Calculated properties

In the lab, P4O10 (R3c) shows a volume of 14.48 Å³/atom (diffraction). H-form P4O10 was studied in rev-vdW-DF2, where its cell volume per atom equals 14.3 A^3/atom.
In experiments on Y2S3 (P21/m), the volume is 23.57 Å³/atom (293 K, diffraction). Within HSE06, δ-Y2S3 in P21/m is found to have a cell volume per atom of 23.8 A^3/atom.
Within PET-OMat (a learned potential that was trained on PBE), at its own relaxed structure and not DFT's, tetragonal intermetallic HfAu in P4/nmm is found to have a cell volume per atom of 19.6 A^3/atom.
Experimentally, MgWO4 (P2/c) has a volume of 11.00 Å³/atom (diffraction). wolframite-type MgWO4 was studied in r2SCAN, where its cell volume per atom equals 11.0 A^3/atom.
Experiment gives AuCl3 (P21/c) a volume of 26.81 Å³/atom (diffraction). Within RPBE, monoclinic AuCl3 (gold chloride) in P21/c (remark: it relaxed far from the starting structure) is found to have a cell volume per atom of 44.7 A^3/atom.
In the lab, V2O5 (Pmmn) shows a volume of 12.80 Å³/atom (292 K, diffraction). orthorhombic V2O5 in Pmmn was studied in r2SCAN, where its cell volume per atom equals 12.7 A^3/atom.
When LuFe2O4 (R-3m) is measured, the volume is 12.34 Å³/atom (diffraction). LuFe2O4 in R-3m was studied in AM05, where its cell volume per atom equals 11.8 A^3/atom.
LaAu2Ge2 in I4/mmm was studied in vdW-DF-cx, where its cell volume per atom equals 20.5 A^3/atom.